Calculations on MnTe [Cmcm] (uniaxial strain ε = -2.4% along [010]) with rev-vdW-DF2 yield a net magnetic moment μ of 0.00 μB per atom.
Calculations on ordered Sn₀.₅Ge₀.₅O₂ [P2/c] ((001) in-plane biaxial strain of -2%) with HSE06@PBE yield a calculated lowest direct band-gap energy E_dir of 3.110 eV.
With DFT-r2SCAN, we obtain for ordered CdS₀.₅Se₀.₂₅Te₀.₂₅ [Cm] ((001) in-plane biaxial strain of -2%) a calculated lowest direct band-gap energy E_dir of 0.803 eV.
Calculations on Nb2O5 [Pmmn] with DFT-PBEsol yield a volume of 13.9 Å³/atom. Experimentally, Nb2O5 (C2/c) has a volume of 11.91 Å³/atom (diffraction).